Calculated properties

We ran PBEsol on the FeMnNi$_{2}$ (100) surface (No. 119) (7.0 Å slab) (remark: not the ground state) and found that its work function is 4.48 eV.
When substitutional selenium on the nitrogen site (site 1 of 4) in AlAsIn$_{2}$N$_{2}$ (No. 6) (Se doping level: 12.5%) is calculated with PBEsol, the density of states within about 0.4 eV of the Fermi energy is 0.137 states/eV per atom.
When the (100) surface of W2Mo5 (C2/m) (14.0 Å film) is calculated with PBEsol, the surface energy is 3.68 J m-2.
We ran PBE on the (010) surface of Fe5Ni (Cmmm) (6.0 Å film) and found that its surface energy is 2.46 J m-2.
We ran PBE on a neutral N vacancy (site 1 of 2) in Si4N4SO (Cm) (30-atom cell) (remark: doubtful) and found that its total spin moment per cell is 0.999 Bohr magnetons.
We ran HSE03 on LiN$_{3}$Si$_{2}$ (No. 36) and found that its calculated widest gap in the density of states around E$_{F}$ is 6.259 eV and its calculated gap between the highest occupied and lowest unoccupied levels is 6.259 eV. In experiments on it, the band gap is 6.4 eV (powder).
When a neutral sulfur-on-selenium antisite (site 4 of 4) in Cd$_{2}$SSe (No. 6) (pure-element reservoirs, 32-atom supercell) is calculated with PET-OMat-S (machine-learned potential), the defect formation enthalpy ΔH$_{f}$ is -0.04 eV.
We ran PBE+D3 on a 2D form of S$_{3}$Sb$_{4}$Se$_{3}$ (No. 31) (1-layer) (remark: doubtful) and found that its EA is 4.28 eV.
We ran optB88-vdW on the (010) surface of TaNb (Cmme) (9.4 Å film) and found that its density of states within about 0.2 eV of the Fermi energy is 1.423 states/eV per atom.
When the MgO$_{5}$Zn$_{4}$ (100) surface (No. 12) (4.3 Å slab) is calculated with HSEsol, the EA is 4.70 eV. Experiment gives Zn0.8Mg0.2O (P63mc) an electron affinity of 3.7 eV (film, UPS and UV-vis Tauc gap).
When the zinc-blende indium antimonide (110) surface (11.6 Å slab) is calculated with PBEsol (remark: doubtful: it includes the strain energy of another functional's geometry), the surface energy is 0.45 J m-2.
We ran SevenNet-0+D3(BJ) (machine-learned potential) on a neutral vacancy on the molybdenum sublattice in MoS$_{2}$Te$_{2}$W (No. 156) (pure-element reservoirs, 24-atom supercell) and found that its defect formation enthalpy ΔH$_{f}$ is 2.93 eV.
We ran LDA on the Cd$_{2}$SSe$_{2}$Zn (100) surface (No. 119) (6.3 Å slab) (remark: doubtful: it includes the strain energy of another functional's geometry) and found that its surface energy is 0.52 J m-2.
When C$_{4}$HfMo$_{2}$Zr (No. 12) is calculated with PBEsol, the length of lattice vector a is 10.51 Å, the b is 3.152 Å, the unit-cell edge length c is 5.464 Å, the volumetric mass density is 9.497 g/cm^3, the average nearest-neighbor distance is 2.206 Å and the β (conventional cell) is 99.98 deg.
When the lithium cobalt phosphate (100) surface (No. 82) (4.8 Å slab) is calculated with PBEsol (remark: doubtful), the surface energy is 0.58 J m-2.
We ran PBEsol on a 2D form of CdI2-type iron(II) iodide (layer count 3) and found that its work function is 4.81 eV.